Relaxed structures from a DFT study of interstitial N in SrBi2Ta2O9 (Cmc21)

They can include metastable forms and reference structures, such as a clean host or a free molecule. Learned potentials proposed many of the starting structures, and made any amorphous part.

A periodic cell (Bi16NO72Sr8Ta16, atomic moments summing to 0.8 μB), relaxed in r2SCAN with forces of up to 0.43 eV/Å left:
113
Lattice="0 0 -11.1166 0 11.1055 -5.5583 12.5713 -2.7764 0" pbc="T T T"
O 10.466 8.401 -15.498
O 1.698 8.377 -15.384
O 6.261 8.397 -15.15
O 8.596 4.524 -14.176
O 3.941 7.325 -14.107
O 12.544 3.968 -13.996
Ta 10.434 4.179 -14.003
Ta 2.105 6.964 -13.992
Sr -0.001 9.73 -13.977
Bi 7.414 6.835 -13.714
Bi 4.976 9.555 -13.561
Bi 5.033 3.969 -13.502
O 10.422 2.7 -12.723
O 2.124 5.472 -12.73
O 10.655 8.293 -12.729
O 1.71 2.726 -12.594
O 10.714 5.518 -12.559
O 1.717 8.283 -12.594
O 6.214 8.23 -12.42
O 6.287 2.653 -12.31
O 6.342 5.487 -12.323
O 8.541 7.307 -11.51
O 8.62 0.979 -11.302
O 3.969 3.78 -11.321
O 0.007 4.408 -11.283
O 3.97 9.328 -11.309
O 0.021 9.922 -11.256
Sr 0.005 1.389 -11.189
Ta 10.467 1.382 -11.209
Ta 2.116 4.156 -11.213
Sr 0.018 6.926 -11.204
Ta 10.571 6.957 -11.185
Ta 2.127 9.697 -11.196
Bi 7.542 -1.211 -10.77
Bi 5.019 7.099 -10.782
Bi 4.997 1.523 -10.726
Bi 7.487 4.264 -10.708
N 8.69 6.373 -10.534
O 2.138 5.638 -9.953
O 2.156 0.065 -9.944
O 10.469 2.856 -9.942
O 10.561 8.418 -9.918
O 10.869 0.055 -9.827
O 1.744 2.837 -9.825
O 11.059 5.559 -9.782
O 1.724 8.373 -9.815
O 6.267 0.058 -9.554
O 6.318 8.37 -9.591
O 6.268 2.811 -9.507
O 6.167 5.55 -9.511
O 0.047 1.173 -8.571
O 8.625 -1.059 -8.507
O 3.961 1.726 -8.544
O 8.636 4.51 -8.509
O 3.967 7.332 -8.532
Ta 10.482 -1.38 -8.434
Ta 2.098 1.391 -8.43
Sr 0.011 4.155 -8.416
Ta 10.501 4.197 -8.447
O 0.05 6.641 -8.442
Ta 2.111 6.941 -8.423
Sr 0.033 9.74 -8.383
Bi 7.519 1.201 -7.959
Bi 4.986 3.965 -7.955
Bi 7.506 6.702 -8.023
Bi 5.028 9.514 -7.994
O 2.101 -0.09 -7.158
O 10.481 2.698 -7.16
O 2.207 5.447 -7.165
O 10.456 8.261 -7.156
O 10.894 -0.045 -7.053
O 1.725 2.713 -7.036
O 10.881 5.502 -7.032
O 1.713 8.259 -7.034
O 6.236 -0.098 -6.783
O 6.287 2.669 -6.754
O 6.226 5.441 -6.769
O 6.291 8.217 -6.797
O 8.631 0.998 -5.762
O 3.958 9.313 -5.78
Ta 10.481 1.381 -5.676
O 3.955 3.759 -5.697
O 0.021 4.404 -5.745
O 8.617 6.546 -5.736
Ta 10.455 6.929 -5.659
Ta 2.103 9.706 -5.657
O 0.019 9.966 -5.725
Sr 0.007 1.379 -5.632
Ta 2.104 4.152 -5.647
Sr 12.563 4.157 -5.63
Bi 4.989 7.116 -5.28
Bi 7.528 -1.199 -5.217
Bi 5.006 1.575 -5.169
Bi 7.523 4.315 -5.214
O 2.13 0.078 -4.38
O 10.487 2.847 -4.378
O 2.07 5.631 -4.374
O 10.896 0.056 -4.269
O 1.691 2.822 -4.26
O 10.878 5.612 -4.255
O 6.262 0.079 -3.983
O 6.306 2.853 -3.974
O 6.214 5.634 -4.04
O 8.633 -1.019 -3.007
O 3.953 1.806 -2.965
Ta 10.483 -1.355 -2.87
O 0.025 1.155 -2.914
Ta 2.099 1.413 -2.868
Sr 0.001 4.198 -2.853
Bi 7.531 1.196 -2.413
O 2.142 -0.087 -1.612
O 10.881 -0.04 -1.487
O 6.275 -0.119 -1.212

A periodic cell (Bi16NO72Sr8Ta16, charge -3), relaxed in r2SCAN with forces of up to 0.18 eV/Å left:
113
Lattice="0 0 -11.1166 0 11.1055 -5.5583 12.5713 -2.7764 0" pbc="T T T"
O 10.436 8.323 -15.45
O 1.681 8.399 -15.356
O 6.287 8.381 -15.11
O 0.008 6.666 -14.085
O 3.918 7.342 -14.104
Ta 10.418 4.192 -13.985
Ta 2.068 6.954 -13.988
Sr 12.528 6.971 -13.979
O 8.603 4.52 -13.906
Bi 5.098 3.989 -13.601
Bi 7.48 6.721 -13.593
Bi 5.032 9.581 -13.533
O 2.1 5.442 -12.756
O 10.5 8.322 -12.656
O 1.674 2.697 -12.608
O 10.502 2.757 -12.62
O 10.908 5.542 -12.631
O 1.656 8.249 -12.588
O 6.312 2.649 -12.357
O 6.265 8.212 -12.357
O 6.233 5.45 -12.337
O 3.926 9.342 -11.355
O 8.595 0.999 -11.327
O 3.959 3.801 -11.342
Ta 2.125 4.136 -11.254
O 8.6 6.559 -11.335
O 0.003 9.984 -11.254
Sr 12.532 -1.417 -11.235
Ta 10.431 1.36 -11.207
O 12.557 1.607 -11.229
Sr 12.514 4.139 -11.195
Ta 10.45 6.874 -11.171
Ta 2.076 9.717 -11.225
Bi 7.488 -1.222 -10.751
Bi 5.077 1.539 -10.759
Bi 4.965 7.108 -10.764
Bi 7.57 4.381 -10.737
O 2.112 0.077 -9.97
O 2.14 5.587 -9.957
O 10.843 -0.032 -9.886
O 1.748 2.784 -9.871
O 10.821 5.564 -9.853
O 10.432 8.351 -9.891
O 10.38 2.721 -9.78
O 1.753 8.411 -9.834
O 6.178 0.007 -9.604
O 6.223 5.664 -9.599
O 6.223 8.39 -9.559
O 6.304 2.882 -9.531
O 8.6 4.744 -8.715
O 0.037 6.788 -8.715
O 8.592 -1.108 -8.553
Sr 0.049 4.137 -8.56
O 3.9 7.283 -8.553
O 12.566 -1.618 -8.538
O 3.94 1.767 -8.494
Ta 2.008 6.94 -8.454
Ta 10.43 -1.387 -8.427
Ta 2.088 1.393 -8.446
Sr 12.505 6.915 -8.444
Ta 10.361 4.014 -8.249
Bi 4.967 3.964 -7.987
Bi 7.53 6.765 -8.05
Bi 4.986 9.464 -7.962
Bi 7.648 1.353 -7.795
O 2.1 -0.119 -7.224
O 1.975 5.447 -7.177
O 10.818 0.054 -7.127
O 1.658 2.707 -7.059
O 11.379 2.721 -7.086
O 10.904 5.471 -7.053
O 10.492 8.27 -7.129
O 1.67 8.243 -7.031
N 9.107 2.965 -6.909
O 6.323 5.372 -6.86
O 6.256 8.191 -6.759
O 6.198 -0.108 -6.692
O 6.213 2.667 -6.729
O 8.63 6.481 -5.857
Ta 10.373 1.569 -5.826
O 3.914 3.79 -5.821
O 3.916 9.309 -5.753
O 8.546 0.805 -5.731
Ta 10.458 6.931 -5.697
O 12.551 7.152 -5.691
Ta 2.08 9.694 -5.66
Sr 12.474 -1.327 -5.632
Ta 2.044 4.152 -5.648
Sr 0.034 6.923 -5.572
Bi 7.63 4.166 -5.478
O 0.032 4.251 -5.433
Bi 7.504 -1.244 -5.241
Bi 4.982 1.483 -5.157
Bi 5.002 7.051 -5.12
O 2.137 0.093 -4.418
O 2.171 5.661 -4.416
O 10.711 0.028 -4.302
O 10.402 2.802 -4.311
O 10.821 5.556 -4.272
O 1.828 2.796 -4.242
O 6.228 0.021 -3.981
O 6.312 2.753 -4.003
O 6.179 5.628 -3.931
O 12.559 -1.614 -2.994
Ta 10.412 -1.319 -2.948
O 8.549 -1.106 -2.913
Ta 2.102 1.381 -2.883
Sr 12.502 1.36 -2.898
O 3.962 1.657 -2.904
Bi 7.49 1.176 -2.462
O 2.048 -0.133 -1.632
O 10.841 -0.033 -1.509
O 6.227 -0.105 -1.23

A periodic cell (Bi16NO72Sr8Ta16, charge +3), relaxed in r2SCAN with forces of up to 0.80 eV/Å left:
113
Lattice="0 0 -11.1166 0 11.1055 -5.5583 12.5713 -2.7764 0" pbc="T T T"
O 10.448 8.373 -15.484
O 1.638 8.348 -15.375
O 6.249 8.42 -15.172
O 8.586 4.512 -14.131
O 3.93 7.473 -14.098
Ta 10.444 4.182 -13.99
O 0.034 6.691 -13.994
Ta 2.029 6.942 -13.968
Sr 12.559 6.963 -13.956
Bi 4.895 9.39 -13.647
Bi 7.516 6.851 -13.526
Bi 4.962 4.066 -13.446
O 10.42 2.714 -12.698
O 2.177 5.457 -12.719
O 10.38 8.25 -12.717
O 1.602 2.728 -12.56
O 10.849 5.502 -12.603
O 1.71 8.279 -12.581
O 6.272 8.323 -12.39
O 6.271 2.721 -12.34
O 6.253 5.528 -12.324
O 12.553 1.668 -11.307
O 3.934 3.776 -11.271
O 8.583 6.565 -11.299
O 12.56 7.186 -11.272
O 3.947 9.347 -11.346
Ta 10.543 1.38 -11.24
Ta 2.074 4.151 -11.189
Sr 12.556 4.188 -11.165
Ta 10.454 6.92 -11.209
Ta 2.087 9.722 -11.2
Sr 12.535 -1.439 -11.139
O 8.63 1.033 -11.099
Bi 7.486 -1.342 -10.951
Bi 5.002 1.558 -10.819
Bi 7.565 4.411 -10.833
Bi 4.988 7.208 -10.757
O 2.033 0.039 -9.893
O 10.457 2.804 -9.886
O 2.074 5.61 -9.925
O 10.449 8.391 -9.933
O 10.917 0.06 -9.814
O 1.662 2.813 -9.819
O 10.845 5.583 -9.827
O 1.709 8.374 -9.816
O 6.366 0.119 -9.734
O 6.292 2.893 -9.604
O 6.211 5.62 -9.563
O 6.31 8.416 -9.528
Bi 8.051 1.22 -8.922
O 8.636 -0.943 -8.73
O 3.96 1.781 -8.584
O 8.6 4.544 -8.577
O 3.957 7.261 -8.575
O 12.563 3.925 -8.465
O 12.515 -1.61 -8.442
Ta 10.489 -1.389 -8.435
Ta 2.133 1.416 -8.425
Sr 12.552 1.388 -8.361
Ta 10.445 4.159 -8.413
Sr 12.548 6.899 -8.398
Ta 2.086 6.951 -8.423
Bi 4.978 4.161 -8.225
Bi 7.548 6.688 -7.962
Bi 4.984 9.52 -8
O 2.173 5.454 -7.164
O 10.377 8.243 -7.151
O 2.109 -0.06 -7.134
O 6.621 0.358 -7.051
O 6.674 2.511 -7.071
O 10.413 2.7 -7.1
O 10.73 -0.04 -7.011
O 1.713 2.711 -7.044
O 10.83 5.49 -7.042
O 1.724 8.258 -7.026
O 6.237 5.346 -6.841
O 6.242 8.181 -6.778
N 6.206 1.463 -6.576
O 3.98 3.676 -5.801
Sr 12.57 -1.378 -5.653
Ta 2.109 4.153 -5.655
O 0.07 4.363 -5.697
O 8.581 6.463 -5.724
O 12.517 7.143 -5.737
O 3.932 9.315 -5.673
Ta 10.395 1.356 -5.599
Sr 12.541 4.128 -5.643
Ta 10.462 6.91 -5.647
Ta 2.079 9.674 -5.615
O 8.613 1.028 -5.305
Bi 4.943 7.098 -5.226
Bi 7.527 4.41 -5.104
Bi 7.591 -1.18 -5.041
Bi 4.511 1.608 -4.85
O 2.193 5.621 -4.362
O 2.142 0.064 -4.318
O 10.577 2.843 -4.33
O 10.863 5.58 -4.254
O 10.934 0.01 -4.246
O 1.786 2.781 -4.248
O 6.123 0.071 -4.033
O 6.134 2.822 -3.966
O 6.229 5.682 -3.972
O 8.581 -1.05 -3.073
O 12.54 -1.667 -2.901
Ta 10.455 -1.396 -2.883
Sr 12.564 1.401 -2.895
Ta 1.978 1.378 -2.779
O 3.885 1.772 -2.728
Bi 7.378 1.312 -2.596
O 2.058 -0.102 -1.548
O 10.807 -0.065 -1.481
O 6.253 -0.118 -1.318

A periodic cell (Bi36NO162Sr18Ta36, charge -3), relaxed in r2SCAN:
253
Lattice="12.5713 8.3291 0 12.5713 -8.3291 0 0 0 -16.6749" pbc="T T T"
Bi 20.18 1.528 -16.574
Bi 7.492 -1.269 -16.417
Bi 17.667 4.295 -16.416
Bi 7.547 4.366 -16.362
Bi 17.57 -1.201 -16.345
Bi 5.042 1.563 -16.341
O 10.471 -2.714 -15.491
O 14.719 -2.676 -15.526
O 2.14 0.082 -15.537
O 23.032 0.079 -15.503
O 10.444 2.844 -15.527
O 14.683 2.863 -15.527
O 10.933 -5.514 -15.404
O 14.289 -5.484 -15.405
O 10.854 0.046 -15.414
O 14.238 0.066 -15.4
O 10.865 5.609 -15.423
O 14.287 5.603 -15.397
O 18.833 -2.697 -15.152
O 6.263 0.058 -15.165
O 18.855 2.844 -15.154
O 6.318 2.863 -15.156
O 6.322 -2.723 -15.137
O 18.869 0.037 -15.134
O 12.606 -7.193 -14.087
O 12.578 -1.634 -14.091
O 8.62 -1.007 -14.054
O 16.506 -0.982 -14.134
O 3.959 1.777 -14.139
O 12.558 3.929 -14.1
O 16.519 4.543 -14.052
O 8.609 4.561 -14.146
Ta 10.472 -6.916 -14.021
Ta 14.671 -6.932 -14.027
Sr 12.587 -4.148 -13.992
Ta 10.457 -1.37 -14.011
Ta 14.66 -1.36 -14.016
Sr 12.549 1.418 -13.992
O 21.227 1.805 -14.007
Ta 10.46 4.202 -14.042
Ta 14.678 4.182 -14.022
Sr 12.552 6.949 -14.027
Bi 7.551 -4.366 -13.664
Bi 17.645 1.236 -13.678
Bi 17.614 -4.355 -13.582
Bi 5.035 -1.599 -13.591
Bi 20.086 -1.545 -13.605
Bi 7.549 1.177 -13.574
O 14.695 -2.856 -12.759
O 2.13 -0.08 -12.754
O 10.474 -2.837 -12.715
O 23.06 -0.056 -12.727
O 10.452 2.721 -12.746
O 14.657 2.695 -12.749
O 10.924 -5.595 -12.618
O 14.282 -5.61 -12.627
O 14.253 -0.053 -12.615
O 10.891 -0.041 -12.638
O 10.859 5.517 -12.631
O 14.234 5.496 -12.628
O 6.305 -2.887 -12.383
O 18.836 -2.853 -12.384
O 6.264 -0.105 -12.371
O 18.874 -0.05 -12.382
O 6.31 2.683 -12.374
O 18.852 2.694 -12.417
O 3.928 -1.792 -11.379
O 8.611 0.992 -11.387
O 8.64 -4.57 -11.328
O 16.523 -4.551 -11.35
O 12.589 -3.918 -11.306
O 21.188 -1.744 -11.335
O 16.508 1.004 -11.304
O 12.548 1.642 -11.301
Ta 14.655 6.924 -11.257
O 12.572 7.196 -11.309
Sr 12.575 -6.948 -11.215
Ta 10.474 -4.184 -11.241
Ta 14.67 -4.169 -11.243
Sr 12.543 -1.395 -11.194
Ta 23.032 -1.388 -11.246
Ta 10.466 1.368 -11.227
Ta 14.672 1.375 -11.245
Sr 12.543 4.151 -11.233
Bi 20.091 1.576 -10.867
Bi 17.571 4.343 -10.866
Bi 7.531 -1.203 -10.804
Bi 17.578 -1.183 -10.812
Bi 5.036 1.595 -10.786
Bi 7.53 4.365 -10.782
O 14.69 -2.683 -9.988
O 2.117 0.076 -9.978
O 10.432 2.855 -9.961
O 14.671 2.865 -9.976
O 10.47 -2.727 -9.94
O 10.833 0.045 -9.852
O 14.229 0.07 -9.85
O 23.034 0.076 -9.943
O 10.875 5.612 -9.854
O 14.249 5.613 -9.851
O 10.891 -5.497 -9.819
O 14.273 -5.494 -9.847
O 6.211 -2.638 -9.653
O 18.777 2.827 -9.679
O 18.837 -2.647 -9.598
O 6.277 0.103 -9.59
O 18.871 0.103 -9.613
O 6.305 2.881 -9.589
O 16.5 -0.97 -8.656
O 3.962 1.759 -8.581
O 8.611 4.56 -8.588
O 16.499 4.571 -8.58
O 12.578 -7.174 -8.514
Ta 10.451 -6.917 -8.452
Ta 14.681 -6.925 -8.477
O 12.575 -1.639 -8.527
Ta 14.665 -1.372 -8.471
O 8.601 -1.065 -8.54
Sr 12.541 1.389 -8.451
O 21.193 1.801 -8.55
O 12.554 3.918 -8.536
Ta 10.459 4.195 -8.46
Ta 14.661 4.182 -8.476
Sr 12.54 -4.161 -8.374
Ta 10.447 -1.452 -8.394
Sr 12.554 6.959 -8.44
Bi 7.537 -4.244 -8.125
Bi 5.003 -1.533 -8.051
Bi 17.605 1.259 -8.098
Bi 20.078 -1.54 -8.033
Bi 7.532 1.222 -7.993
Bi 17.57 -4.343 -7.947
O 14.759 -2.839 -7.208
O 2.109 -0.081 -7.194
O 23.022 -0.084 -7.184
O 10.442 2.719 -7.182
O 14.687 2.703 -7.197
O 14.314 -5.606 -7.086
O 10.482 -2.844 -7.114
O 14.27 -0.051 -7.07
O 10.873 -0.037 -7.084
O 10.852 5.513 -7.064
O 14.241 5.498 -7.075
O 10.858 -5.659 -6.98
O 6.285 -2.821 -6.864
O 18.795 -0.113 -6.9
O 18.793 2.78 -6.926
O 18.841 -2.861 -6.807
O 6.254 -0.085 -6.82
O 6.303 2.686 -6.803
O 8.524 -4.447 -6.168
O 16.535 -4.547 -5.83
O 12.648 -3.896 -5.797
O 3.94 -1.803 -5.814
O 21.184 -1.769 -5.769
O 8.618 1.022 -5.805
O 12.563 1.641 -5.761
Sr 12.683 -6.997 -5.711
Ta 14.644 -4.16 -5.677
Sr 12.53 -1.431 -5.672
Ta 23.018 -1.366 -5.66
O 16.52 1.022 -5.746
Ta 10.471 1.373 -5.695
Ta 14.676 1.378 -5.696
Sr 12.552 4.162 -5.664
Ta 14.672 6.915 -5.688
O 12.562 7.176 -5.732
Ta 10.374 -4.389 -5.484
Bi 20.232 1.775 -5.417
Bi 7.517 -1.209 -5.266
Bi 17.615 4.374 -5.266
Bi 17.637 -1.145 -5.248
Bi 4.991 1.592 -5.174
Bi 7.542 4.363 -5.221
O 10.463 -2.789 -4.355
O 14.717 -2.687 -4.398
O 2.151 0.07 -4.425
O 22.981 0.11 -4.372
O 10.464 2.841 -4.404
O 14.676 2.858 -4.417
O 11.471 -5.547 -4.278
O 14.352 -5.499 -4.292
O 10.863 0.028 -4.313
O 14.255 0.061 -4.294
O 10.865 5.611 -4.292
O 14.271 5.605 -4.294
N 9.22 -5.509 -4.136
O 6.299 -2.666 -4.08
O 18.86 2.837 -4.056
O 18.849 -2.669 -4.031
O 6.279 0.106 -4.037
O 18.926 0.091 -4.005
O 6.297 2.892 -4.023
Ta 10.406 -6.747 -2.98
O 12.576 -1.614 -2.971
O 8.628 -0.987 -3.014
O 16.523 -0.953 -2.995
O 3.974 1.774 -3.022
O 12.575 3.923 -2.982
O 8.622 4.539 -3.023
O 16.524 4.548 -3.01
O 12.656 -7.235 -2.879
Ta 14.66 -6.943 -2.893
Ta 10.461 -1.389 -2.909
Ta 14.684 -1.347 -2.908
Sr 12.559 1.399 -2.89
Ta 10.466 4.183 -2.907
Ta 14.673 4.176 -2.907
Sr 12.547 6.968 -2.875
Sr 12.69 -4.1 -2.833
Bi 7.772 -4.611 -2.565
Bi 20.106 -1.508 -2.476
Bi 7.549 1.221 -2.46
Bi 17.634 1.209 -2.536
Bi 17.604 -4.331 -2.44
Bi 5.059 -1.612 -2.436
O 21.148 1.608 -2.124
O 10.442 -2.814 -1.575
O 14.719 -2.832 -1.628
O 2.204 -0.1 -1.63
O 23.113 -0.066 -1.627
O 10.461 2.704 -1.636
O 14.7 2.695 -1.635
O 14.333 -5.597 -1.496
O 10.968 -5.516 -1.545
O 10.875 -0.048 -1.528
O 14.263 -0.041 -1.507
O 10.87 5.493 -1.513
O 14.272 5.492 -1.513
O 18.85 -2.845 -1.262
O 6.28 -0.072 -1.261
O 6.31 2.699 -1.252
O 6.323 -2.798 -1.165
O 18.853 -0.082 -1.24
O 18.798 2.668 -1.213
O 8.62 1.026 -0.27
O 16.556 -4.521 -0.206
O 12.612 -3.89 -0.164
O 3.958 -1.795 -0.208
O 21.19 -1.735 -0.233
Ta 23.039 -1.339 -0.187
O 16.506 0.977 -0.161
O 12.563 1.641 -0.199
O 12.599 7.175 -0.175
Sr 12.573 -6.957 -0.148
O 8.676 -4.624 -0.113
Ta 10.497 -4.177 -0.111
Ta 14.703 -4.162 -0.109
Ta 2.122 -1.404 -0.128
Sr 12.566 -1.38 -0.097
Ta 10.462 1.376 -0.134
Ta 14.674 1.381 -0.12
Sr 12.559 4.174 -0.092

A periodic cell (Bi36NO162Sr18Ta36, charge -1), relaxed in r2SCAN with forces of up to 0.10 eV/Å left:
253
Lattice="12.5713 8.3291 0 12.5713 -8.3291 0 0 0 -16.6749" pbc="T T T"
Bi 7.535 -1.203 -16.313
Bi 17.622 -1.208 -16.317
Bi 5.01 1.6 -16.334
Bi 20.113 1.576 -16.297
Bi 7.563 4.347 -16.342
Bi 17.599 4.354 -16.299
O 10.445 -2.691 -15.53
O 14.685 -2.701 -15.524
O 2.128 0.05 -15.481
O 23.006 0.069 -15.518
O 10.444 2.849 -15.519
O 14.666 2.846 -15.519
O 10.836 -5.49 -15.407
O 14.215 -5.497 -15.417
O 10.873 0.055 -15.403
O 14.262 0.05 -15.404
O 10.848 5.599 -15.412
O 14.261 5.597 -15.402
O 6.336 2.914 -15.169
O 6.315 -2.687 -15.123
O 18.902 -2.63 -15.149
O 6.258 0.109 -15.102
O 18.862 0.12 -15.116
O 18.841 2.879 -15.105
N 3.946 2.045 -14.292
O 12.54 -7.163 -14.148
O 12.564 -1.636 -14.092
O 8.622 -0.988 -14.113
O 16.514 -0.994 -14.109
O 21.19 1.77 -14.105
O 12.554 3.923 -14.09
O 16.507 4.527 -14.118
O 8.615 4.553 -14.1
Ta 10.473 -6.929 -14.013
Sr 12.557 -4.162 -13.996
Ta 10.467 -1.374 -14.015
Ta 14.669 -1.378 -14.016
Ta 2.072 1.374 -13.98
Sr 12.568 1.401 -13.99
Ta 10.461 4.177 -14.01
Ta 14.665 4.176 -14.008
Sr 12.542 6.944 -13.996
Bi 17.582 -4.293 -13.592
Bi 7.531 -4.313 -13.527
Bi 20.133 -1.555 -13.515
Bi 5.035 -1.491 -13.523
Bi 7.549 1.236 -13.549
Bi 17.595 1.226 -13.537
O 3.936 0.964 -13.315
O 10.445 -2.86 -12.748
O 14.674 -2.864 -12.749
O 1.76 -0.129 -12.673
O 23.057 -0.079 -12.728
O 10.447 2.696 -12.739
O 14.678 2.683 -12.748
O 10.877 -5.613 -12.618
O 14.205 -5.619 -12.614
O 10.874 -0.058 -12.621
O 14.258 -0.062 -12.622
O 10.854 5.5 -12.618
O 14.241 5.473 -12.605
O 6.27 2.689 -12.382
O 6.313 -2.853 -12.313
O 18.873 -2.817 -12.283
O 6.322 -0.097 -12.321
O 18.874 -0.064 -12.341
O 18.827 2.708 -12.329
O 16.498 -4.586 -11.39
O 3.924 -1.695 -11.387
O 8.622 -4.555 -11.334
O 12.56 -3.913 -11.296
O 21.174 -1.766 -11.314
O 8.622 1.011 -11.336
O 16.514 1.005 -11.339
O 12.565 1.634 -11.305
Sr 12.556 -6.992 -11.202
Ta 10.471 -4.18 -11.233
Ta 14.658 -4.192 -11.245
Sr 12.569 -1.402 -11.213
Ta 10.468 1.375 -11.232
Ta 14.667 1.373 -11.236
Sr 12.548 4.16 -11.191
Ta 10.459 6.927 -11.212
Ta 14.64 6.928 -11.238
O 12.503 7.106 -11.162
Bi 7.56 -1.222 -10.755
Bi 17.624 -1.212 -10.771
Bi 5.03 1.55 -10.829
Bi 20.11 1.571 -10.757
Bi 17.617 4.341 -10.767
Bi 7.534 4.354 -10.759
O 10.444 -2.698 -9.966
O 14.695 -2.715 -9.965
O 22.975 0.089 -9.96
O 10.446 2.843 -9.951
O 14.681 2.84 -9.956
O 2.104 0.06 -9.938
O 10.865 -5.499 -9.839
O 14.263 -5.51 -9.844
O 10.873 0.048 -9.843
O 14.261 0.043 -9.849
O 10.792 5.582 -9.819
O 14.275 5.583 -9.836
O 6.295 -2.681 -9.556
O 6.282 0.075 -9.559
O 18.878 0.093 -9.557
O 6.292 2.872 -9.581
O 18.834 2.877 -9.569
O 18.836 -2.687 -9.539
O 16.517 -1.002 -8.554
O 12.549 -7.197 -8.531
Ta 10.46 -6.928 -8.451
Ta 14.672 -6.932 -8.454
O 12.571 -1.643 -8.533
Ta 10.473 -1.378 -8.454
Ta 14.673 -1.381 -8.463
O 8.627 -1.005 -8.537
O 3.936 1.776 -8.515
O 21.182 1.792 -8.55
O 12.559 3.924 -8.521
Ta 14.676 4.176 -8.456
O 8.591 4.518 -8.504
O 16.523 4.539 -8.543
Sr 12.568 -4.161 -8.436
Sr 12.572 1.402 -8.433
Ta 10.444 4.168 -8.441
Sr 12.559 6.931 -8.436
Bi 17.599 -4.357 -8.004
Bi 7.534 -4.341 -7.972
Bi 5.035 -1.56 -7.984
Bi 20.104 -1.574 -7.968
Bi 7.529 1.212 -8.007
Bi 17.593 1.202 -7.977
O 10.456 -2.865 -7.191
O 14.683 -2.86 -7.187
O 2.1 -0.075 -7.168
O 23.01 -0.085 -7.184
O 10.455 2.678 -7.179
O 14.68 2.69 -7.184
O 10.87 -5.61 -7.06
O 14.244 -5.608 -7.066
O 10.884 -0.064 -7.06
O 14.265 -0.062 -7.068
O 10.861 5.488 -7.052
O 14.266 5.493 -7.06
O 6.295 -2.865 -6.779
O 18.827 -2.872 -6.773
O 6.266 -0.088 -6.79
O 18.865 -0.097 -6.779
O 6.296 2.679 -6.798
O 18.835 2.681 -6.783
O 16.511 -4.563 -5.785
O 8.618 -4.55 -5.78
O 3.943 -1.773 -5.776
O 21.186 -1.774 -5.768
O 8.623 0.99 -5.776
O 16.517 0.995 -5.786
Sr 12.568 -6.956 -5.658
Ta 10.468 -4.178 -5.679
Ta 14.667 -4.183 -5.682
O 12.566 -3.921 -5.747
Sr 12.577 -1.403 -5.654
Ta 10.466 1.367 -5.676
Ta 14.667 1.371 -5.677
O 12.573 1.628 -5.747
Sr 12.569 4.149 -5.657
Ta 10.465 6.927 -5.675
Ta 14.666 6.925 -5.677
O 12.562 7.181 -5.746
Bi 7.54 -1.203 -5.208
Bi 17.593 -1.211 -5.195
Bi 5.023 1.565 -5.216
Bi 20.105 1.571 -5.194
Bi 7.536 4.344 -5.214
Bi 17.593 4.35 -5.198
O 10.458 -2.698 -4.413
O 14.686 -2.704 -4.408
O 2.108 0.063 -4.39
O 23.021 0.077 -4.407
O 10.454 2.849 -4.405
O 14.686 2.848 -4.404
O 10.871 -5.5 -4.288
O 14.264 -5.506 -4.291
O 14.268 0.047 -4.288
O 10.886 0.05 -4.286
O 10.876 5.606 -4.284
O 14.259 5.6 -4.286
O 6.297 -2.677 -4.004
O 18.838 -2.688 -4.002
O 6.269 0.102 -4.018
O 18.863 0.095 -4.001
O 6.289 2.875 -4.032
O 18.834 2.871 -4.001
O 12.568 -7.184 -2.979
O 12.571 -1.638 -2.971
O 8.627 -1.007 -3.029
O 16.518 -1.007 -2.999
O 3.944 1.772 -3.011
O 21.191 1.768 -3.005
O 12.57 3.917 -2.972
O 16.515 4.545 -3.009
O 8.623 4.558 -3.007
Ta 10.47 -6.925 -2.901
Ta 14.671 -6.927 -2.898
Sr 12.571 -4.155 -2.877
Ta 10.469 -1.376 -2.903
Ta 14.671 -1.385 -2.891
Sr 12.574 1.397 -2.878
Ta 10.468 4.179 -2.9
Ta 14.669 4.178 -2.898
Sr 12.573 6.954 -2.874
Bi 7.534 -4.335 -2.412
Bi 17.619 -4.325 -2.438
Bi 5.044 -1.552 -2.426
Bi 20.111 -1.548 -2.426
Bi 7.553 1.222 -2.434
Bi 17.596 1.222 -2.411
O 10.443 -2.855 -1.638
O 14.682 -2.856 -1.625
O 2.107 -0.066 -1.606
O 23.043 -0.073 -1.63
O 10.453 2.7 -1.627
O 14.682 2.698 -1.626
O 10.867 -5.605 -1.51
O 14.258 -5.603 -1.515
O 10.869 -0.056 -1.51
O 14.265 -0.054 -1.509
O 10.878 5.498 -1.509
O 14.267 5.5 -1.505
O 6.32 -0.126 -1.266
O 6.352 2.735 -1.272
O 6.295 -2.871 -1.225
O 18.835 -2.844 -1.228
O 18.873 -0.081 -1.223
O 18.839 2.684 -1.219
O 21.193 -1.737 -0.262
O 16.514 -4.571 -0.21
O 8.61 -4.54 -0.236
O 12.556 -3.912 -0.2
O 3.948 -1.774 -0.221
O 8.62 1.01 -0.229
O 16.515 1.013 -0.226
O 12.565 1.632 -0.198
O 12.571 7.187 -0.178
Sr 12.561 -6.947 -0.096
Ta 10.461 -4.171 -0.123
Ta 14.659 -4.197 -0.104
Sr 12.57 -1.398 -0.098
Ta 10.467 1.376 -0.12
Ta 14.667 1.376 -0.118
Sr 12.566 4.154 -0.093
Ta 10.467 6.933 -0.125
Ta 14.673 6.928 -0.111
